Simulation summary

According to DFT (PBE), AlGa$_{2}$PAs$_{2}$ [P3m1] ((0001) in-plane biaxial strain of +0.5%) (remark: without LO-TO splitting) has a highest phonon wavenumber at q = 0 (without LO–TO splitting) of 413 1/cm.
According to r2SCAN meta-GGA, HfMoN2 [P-6m2] (-1% biaxial strain in the (0001) plane) (remark: without LO-TO splitting) has a highest phonon wavenumber at q = 0 (without LO–TO splitting) of 514 1/cm.
According to DFT (PBEsol), In$_{2}$Si$_{2}$O$_{7}$ [C2/m] (remark: without LO-TO splitting) has a highest phonon wavenumber at q = 0 (without LO–TO splitting) of 1131 1/cm. In experiments on it, the highest zone-centre phonon is 1175 cm⁻¹ (infrared spectroscopy).
At the DFT (PBEsol) level, the silver mercury nitride AgHgN [P-6m2] (remark: without LO-TO splitting) shows a highest phonon wavenumber at q = 0 (without LO–TO splitting) of 597 1/cm.
According to PET-MAD-S 1.6 (machine-learned potential), the yttrium silver indium hydride YAg$_{2}$InH$_{8}$ [I-4] (remark: without LO-TO splitting) has a highest phonon wavenumber at q = 0 (without LO–TO splitting) of 1444 1/cm.
At the DFT (PBE) level, half-Heusler PtYSb (remark: without LO-TO splitting) shows a highest phonon wavenumber at q = 0 (without LO–TO splitting) of 175 1/cm.
At the LAK level, Al$_{2}$InP$_{2}$As [P3m1] (remark: without LO-TO splitting) shows a highest phonon wavenumber at q = 0 (without LO–TO splitting) of 428 1/cm.
At the PET-MAD-S 1.6 (machine-learned potential) level, the lead zirconium oxide PbZrO$_{3}$ [Amm2] (remark: without LO-TO splitting) shows a highest phonon wavenumber at q = 0 (without LO–TO splitting) of 557 1/cm.
According to r2SCAN+D3(BJ), InSbSe$_{3}$ [R3m] ((0001) in-plane biaxial strain of -0.75%) (remark: without LO-TO splitting) has a highest phonon wavenumber at q = 0 (without LO–TO splitting) of 215 1/cm.
According to DFT (PBEsol), the titanium nitride TiN (6 GPa) (remark: without LO-TO splitting) has a highest phonon wavenumber at q = 0 (without LO–TO splitting) of 559 1/cm.
According to PET-OMat-S (machine-learned potential), CdMg$_{3}$Se$_{2}$Te$_{2}$ [Pmmm] (remark: without LO-TO splitting) has a highest phonon wavenumber at q = 0 (without LO–TO splitting) of 262 1/cm.
According to PET-MAD-S 1.6 (machine-learned potential), AlGaBP$_{3}$ [P3m1] (remark: without LO-TO splitting) has a highest phonon wavenumber at q = 0 (without LO–TO splitting) of 707 1/cm.
According to DFT-LDA, B1 AgBr (remark: without LO-TO splitting) has a highest phonon wavenumber at q = 0 (without LO–TO splitting) of 97 1/cm. Experimentally, it has a highest zone-centre phonon of 85 cm⁻¹ (25 K, far-infrared reflection).
According to PET-OMat-S (machine-learned potential), Li6SbPTe8 [Amm2] (remark: without LO-TO splitting) has a highest phonon wavenumber at q = 0 (without LO–TO splitting) of 336 1/cm.
At the rev-vdW-DF2 level, BP [P63/mmc] (remark: without LO-TO splitting) shows a highest phonon wavenumber at q = 0 (without LO–TO splitting) of 961 1/cm. Experimentally, BP (zinc blende, F-43m) has a highest zone-centre phonon of 794 cm⁻¹ (300 K, Raman scattering).
According to DFT (PBE), dhcp Al [P63/mmc] (remark: without LO-TO splitting) has a highest phonon wavenumber at q = 0 (without LO–TO splitting) of 307 1/cm.
At the PET-OMat-S+D3(BJ) (machine-learned potential) level, the tungsten molybdenum sulfide WMo$_{3}$S$_{8}$ [P-6m2] (remark: without LO-TO splitting) shows a highest phonon wavenumber at q = 0 (without LO–TO splitting) of 462 1/cm.
According to GFN1-xTB (tight binding), the tin germanide SnGe [P6$_{3}$mc] (remark: without LO-TO splitting) has a highest phonon wavenumber at q = 0 (without LO–TO splitting) of 236 1/cm.
According to DFT-LDA, the cerium zirconium sulfide Ce$_{2}$ZrS$_{6}$ [P-3m1] (remark: without LO-TO splitting) has a highest phonon wavenumber at q = 0 (without LO–TO splitting) of 300 1/cm.
According to DFT-LDA, the molybdenum platinum selenide MoPtSe$_{4}$ [P-6m2] (remark: without LO-TO splitting) has a highest phonon wavenumber at q = 0 (without LO–TO splitting) of 329 1/cm.
At the MACE-MPA-0+D3(BJ) (machine-learned potential) level, Al2AsSb [R3m] (+2.4% biaxial strain in the (10-10) plane, other dimensions held) (remark: without LO-TO splitting) shows a highest phonon wavenumber at q = 0 (without LO–TO splitting) of 323 1/cm.
According to r2SCAN meta-GGA, SnSb [P6/mmm] (remark: without LO-TO splitting) has a highest phonon wavenumber at q = 0 (without LO–TO splitting) of 126 1/cm.
At the DFT (PBEsol) level, WC-type VN (under uniaxial strain of +3% in the [1-100] direction, other dimensions fixed) (remark: without LO-TO splitting) shows a highest phonon wavenumber at q = 0 (without LO–TO splitting) of 587 1/cm.
According to rVV10, GeBi$_{2}$Sb$_{2}$S$_{7}$ [P3m1] (remark: without LO-TO splitting) has a highest phonon wavenumber at q = 0 (without LO–TO splitting) of 262 1/cm.